DFT results

B3LYP predicts that the aluminum arsenide AlAs has an isotropic shear modulus of 46.1 GPa, an isotropic Young's modulus of 113 GPa, an isotropic Poisson's ratio of 0.227, an elastic constant C11 of 112 GPa, an elastic constant C12 of 47.3 GPa and an elastic constant C13 of 47.3 GPa. When it is measured, the shear modulus is 44 GPa, the Young's modulus is 116 GPa, the Poisson's ratio is 0.27, the C11 is 119.9 GPa (zincblende) and the C12 is 57.2 GPa (zinc blende, 300 K). revPBE predicts that chalcopyrite ZnSnAs2 has a bulk modulus of 49 GPa. r2SCAN meta-GGA predicts that helvine (Be3Mn4Si3O12S) has a cohesive energy of 5.86 eV per atom. HSE06+D3 gives double perovskite Ba2MgWO6 an energy of formation of -2.91 eV/atom. r2SCAN meta-GGA gives orthorhombic cesium terbium cadmium selenide CsTbCdSe3 (space group Cmcm, orthorhombic) (remark: 4f levels left out) a theoretical least direct gap of 2.66 eV. In experiments on it, the band gap is 2.67 eV (single crystal, (010) face). r2SCAN+D4 predicts that rock-salt LiCl has an isotropic shear modulus of 24.9 GPa, an isotropic Young's modulus of 60.7 GPa, an isotropic Poisson's ratio of 0.218, an elastic constant C11 of 63.8 GPa, an elastic constant C12 of 22.0 GPa and an elastic constant C13 of 22.0 GPa. When LiCl (Fm-3m) is measured, the shear modulus is 20.04 GPa (rock salt, 300 K, Hill average of single-crystal constants, ultrasonic pulse), the Young's modulus is 47.97 GPa (NaCl structure, polycrystal, 298 K, Voigt-Reuss-Hill average of single-crystal constants, from single-crystal elastic constants), the Poisson's ratio is 0.217 (rock salt, 300 K, Hill average of measured single-crystal constants, ultrasonic pulse), the C11 is 49.27 GPa (B1, single crystal, 298 K, adiabatic) and the C12 is 23.1 GPa (single crystal, 295 K). G₀W₀@HSE06 gives Y3Ga5O12 garnet (r2SCAN-optimized structure) a theoretical band gap of 6.51 eV. In the lab, Y3Ga5O12 (Ia-3d) shows an optical gap of 5.93 eV (8 K, host exciton peak). r2SCAN, at 300 K with vibrations gives RuB2-type OsB2 a volume of 9.2 Å³/atom. Measurements on OsB2 (Pmmn) find a volume of 9.18 Å³/atom (diffraction). DFT (PBE) predicts that spodumene (LiAlSi2O6) has an energy of formation of -2.76 eV/atom. As measured, it has a formation enthalpy of -730.1 kcal/mol, or -3.166 eV/atom (α spodumene, 298 K). MS2 predicts that lillianite (Pb3Bi2S6) has an energy of formation of -0.45 eV/atom. r2SCAN-L predicts that cubic SiI4 (space group Pa-3, cubic) has a lattice constant a of 12.235 Å. As measured, SiI4 (Pa-3) has a = 12.01 Å (cubic). LAK gives NdVO4 (space group I41/amd) (on the r2SCAN structure) (remark: 4f levels left out) a theoretical band gap of 3.47 eV. In the lab, NdVO4 (I41/amd) shows an optical gap of 3.72 eV (zircon, single crystal, 298 K, UV-vis absorption). LAK gives zero-dimensional perovskite Cs4PbBr6 a lattice constant a of 13.787 Å and a lattice constant c of 17.448 Å. As measured, it has a = 13.695, c = 17.303 Å (single crystal, single-crystal X-ray diffraction). rVV10 predicts that tetragonal intermetallic MnSn2 (space group I4/mcm, tetragonal) has a spin moment of Mn of 2.46 μB. Experimentally, it has an ordered moment of 2.33 μB (for Mn). DFT-LDA gives rock-salt PbTe a bulk modulus of 49 GPa. As measured, PbTe (Fm-3m) has a bulk modulus of 40.85 GPa (rock salt, single crystal, from stiffness constants). AM05 predicts that rhombohedral K2Mg(CO3)2 (space group R-3m, rhombohedral) has a volume of 12.3 Å³/atom. HSE06 hybrid DFT predicts that HT-LiCoO2 has a theoretical least direct gap of 4.36 eV. G₀W₀@HSE06 gives orpiment (As2S3) (space group P21/c) (on the r2SCAN+rVV10 structure) a theoretical least direct gap of 3.43 eV. Experimentally, As2S3 (phase not stated) has a smallest direct gap of 2.9 eV (single crystal, 10 K, strong direct-transition edge, optical absorption). PBEsol+U predicts that CdCl2-type NiI2 (space group R-3m) (remark: of the electrons alone, at long wavelengths, on the crystal relaxed again in that, with a U of 6.2 eV on Ni) has a refractive index of 2.54 and a birefringence of 0.380. r2SCAN0 predicts that orthorhombic PdSe2 (space group Pbca, orthorhombic) (r2SCAN-optimized structure) has a theoretical band gap of 1.79 eV. When it is measured, the band gap is 0.49 eV (layered pentagonal, 300 K, photoconductor spectral response). DFT (PBEsol) predicts that orthorhombic sodium osmium oxide NaOsO3 (space group Pnma, orthorhombic) has a volume of 10.8 Å³/atom. RPBE gives tetragonal chromium boride Cr5B3 (space group I4/mcm, tetragonal) an energy of formation of -0.40 eV/atom. As measured, it has a formation enthalpy of -248.9 kJ/mol, or -0.3225 eV/atom (tetragonal, 298 K). LAK gives A15 Nb3Al a lattice constant a of 5.254 Å. When it is measured, a = 5.19 Å (powder). vdW-DF-cx predicts that alpha-MnMoO4 has a theoretical least direct gap of 1.24 eV.